Calculated properties

crystal & space group & system & functional & remark & result & observed \\
\hline
3R-GaSe & - & - & revPBE+D3(BJ) & - & theoretical maximum gap around the Fermi energy 1.005 eV; theoretical occupied-unoccupied gap 1.005 eV & band gap 2.1 eV (Photoluminescence) \\
ScGaAl2O6 & R3, #146 & - & LDA & - & formation energy -3.2 eV atom⁻¹ & - \\
TiSiC2 & P3m1, #156 & antimony substituting for silicon (site 1 of 2), 1 in 8 & LDA & doubtful: it includes the strain energy of another functional's geometry & ΔE_sub 2.9 eV & - \\
cubic spinel CdIn2O4 & - & neutral antisite indium on the cadmium sublattice, 28-atom cell & PBE & - & average outward displacement of the defect's nearest neighbors -0.083 Å; greatest distance moved by any host atom 0.085 Å & - \\